DFT results

[SG4] Ta2TiSi3C6 [P3m1, #156], neutral Si on the Ta site (SiTa) (site 2 of 2), 36-atom cell, chemical potentials of the pure elements (remark: doubtful: it includes the strain energy of another functional's geometry): ΔE_f = -0.32 eV
[r²SCAN] Sb3Te4 [Cmmm, #65] (remark: doubtful: the k-mesh, or the interpolation on it, may be too coarse): lattice parameter along the a axis = 8.890 Å, unit-cell parameter c = 4.355 Å
[r²SCAN] Ba3SiO5 [I4/mcm, #140], Be on the Si site (BeSi), site fraction 1/4: total spin moment m_s of the cell = 2 Bohr magnetons, largest atomic spin magnetic moment = 0.395 Bohr magnetons
[HSE03] chalcopyrite MgSiP2 [I-42d, #122]: computed largest gap near E_F = 1.831 eV, computed electronic gap between occupied and empty levels = 1.831 eV; vs experimental value: band gap 2.34 eV (chalcopyrite, UV-vis-NIR transmittance)